Task: estimate the DFT (LDA) result for TaSn3S5TeSe2 (space group Pm) (remark: doubtful: it includes the strain energy of another functional's geometry).
Answer: formation energy -0.5 eV per atom

Task: estimate the DFT-PBEsol result for ordered Hf0.5Zr0.5Co2 (space group F-43m).
Answer: calculated band gap 0.0 eV

Task: estimate the SevenNet-0+D3(BJ) (machine-learned potential) result for La2TiInO6 (space group R-3).
Answer: lowest optical phonon at the zone centre (negative if imaginary) 26.59 cm⁻¹

Q: What does hybrid DFT (HSE06) give for PbMgZn2Se2Te2 (space group Cm) (lattice parameters set to PbZn2CdSe2Te2 values) (remark: doubtful: this method may have relaxed the cell to another structure than the given one)?
A: The lowest optical phonon at the zone centre (negative if imaginary) is 30.67 cm⁻¹.

Task: estimate the DFT (r2SCAN) result for BaB2ZrS3O3 (space group P1).
Answer: lowest optical phonon at the zone centre (negative if imaginary) 83.20 cm⁻¹, mean electronic relative permittivity 4.546 and long-wavelength refractive index (mean over directions) 2.132

Q: What does DFT (r2SCAN) give for Co2ZrGe2 (space group I4/mmm) (biaxial ε_∥ = -0.8%, (110) plane)?
A: The volume is 14 Å³ per atom.

Task: estimate the GW (G0W0 from HSE06) result for CsCdAs (space group P4/nmm).
Answer: calculated smallest direct gap 1.060 eV

Task: estimate the HSEsol result for Pt2Cu5Ni (space group I4/mmm) (biaxial ε_∥ = -1%, (100) plane) (remark: doubtful: the average over energy may be far from the value at the Fermi level itself, and can even change the other way).
Answer: density of states within about 0.2 eV of the Fermi level 0.346 states/eV per atom

Q: What does MACE-MPA-0+D3(BJ) (machine-learned potential) give for SnZr2Se3S3 (space group P1)?
A: The bulk modulus is 34 GPa.

Task: estimate the PET-OMAD-S (machine-learned potential) result for La2Zn2PSbO2 (space group P4mm).
Answer: volume 19 Å³ per atom

Task: estimate the EAM (force field) result for D022 TaAl3 (space group I4/mmm) (remark: without LO-TO splitting).
Answer: highest zone-center phonon 277 cm⁻¹

Task: estimate the r2SCAN+rVV10 result for Ti3Mn3IrRh2Sn3 (space group Imm2).
Answer: calculated band gap 0.2 eV

Q: What does DFT (LDA) give for FrRuCl2F4 (space group P-1) (remark: not the ground state; doubtful: it includes the strain energy of another functional's geometry)?
A: The energy of mixing from FrRuF6 and FrRuCl6 in the R-3 structure is 7.826 meV/atom.

Q: What does PET-MAD-S 1.6 (machine-learned potential) give for ordered AlAs0.8Sb0.2 (space group I-4) (+1.6% uniaxial deformation along [001])?
A: The mean lattice thermal conductivity at 300 K is 38.37 W/(m K), the lattice thermal conductivity across the c axis at 300 K is 38.74 W/(m K), the lattice thermal conductivity along the c axis at 300 K is 37.62 W/(m K) and the mean lattice thermal conductivity at 300 K with a single isotope of each element is 38.82 W/(m K).

Q: What does BLYP give for Mo2IrRh (space group P4/mmm) (remark: doubtful: it includes the strain energy of another functional's geometry)?
A: The energy of mixing from MoIr and MoRh in the P4/mmm structure is -7.755 meV/atom.

In experiments on Ni2Si (P63/mmc), the volume is 10.22 Å³/atom (diffraction).
Task: estimate the DFT (r2SCAN) result for Ni2Si (space group Pmmn).
Answer: volume 11 Å³ per atom

Task: estimate the PET-OMat-S (machine-learned potential) result for V2S5 (space group C2/c).
Answer: volume 18 Å³ per atom

Task: estimate the DFT (LDA) result for ZrSnSe4 (space group P-1).
Answer: density of states within about 0.4 eV of the Fermi level 0.327 states/eV per atom

Q: What does hybrid DFT (HSE06) give for H4NF (space group P6_3mc) (at 9 GPa)?
A: The calculated smallest direct gap is 8.254 eV.

Task: estimate the r2SCAN+rVV10 result for WTiMoS6 (space group P3m1).
Answer: volume 18 Å³ per atom

Q: What does SevenNet-0 (machine-learned potential) give for Nb2Co3NiSi4 (space group C222)?
A: The volume is 13 Å³ per atom.

Measurements on HfO2 (PbCl2 type, Pnma) find a bulk modulus of 340 GPa.
Task: estimate the PET-OMAD-S (machine-learned potential) result for HfO2 (space group P4_2/nmc).
Answer: bulk modulus 182 GPa

Task: estimate the rMS-RPBEl result for Au3Al2GaSe6 (space group C2/m).
Answer: electron effective mass 0.14 electron masses

Task: estimate the r2SCAN+D3(BJ)-ATM result for SrAs2S4 (space group P1).
Answer: mean electronic relative permittivity 5.984 and long-wavelength refractive index (mean over directions) 2.446